First-principles data

Formula, Space group, Theory, Result, experiment
AgCuNb₄, #99, rev-vdW-DF2, average DOS within approximately ±0.4 eV of the Fermi level 0.818 states/eV per atom, -
rock-salt lanthanum monoselenide, #225, DFT (LDA), cell volume per atom 27 Å³ per atom, volume = 27.60 Å³/atom (diffraction)
Ga₄NP₂Sb, #156, r2SCAN+SOC, E_form -0.2 eV atom⁻¹, -
Pt₅Pr, #191, PBEsol+SOC, net magnetization 0.3 μB per atom, -